Computed values

γ′-Cu3Al, (100) surface plane, d_slab = 8.5 Å by PBEsol+D3(BJ) (remark: doubtful: it includes the strain energy of another functional's geometry) -> surface energy 2.34 J/m2
beta-silicon nitride, (0001) surface plane, d_slab = 4.4 Å by HSE06 -> calculated smallest direct gap 2.654 eV [experimental value: bulk Si3N4 (cubic spinel, Fd-3m): band gap 4.8 eV (powder, soft X-ray absorption and emission spectroscopy)]
titanium monoxide (TiO), slab model of the (10-11) surface, roughly 7 angstroms thick by r2SCAN -> density of states within about 0.2 eV of the Fermi level 0.434 states/eV per atom
orthorhombic TiMoN2 (Pmm2, no. 25), point defect Mo(Ti)⁰, cell size N_atoms = 32 by PBEsol -> density of states within about 0.4 eV of the Fermi level 0.195 states/eV per atom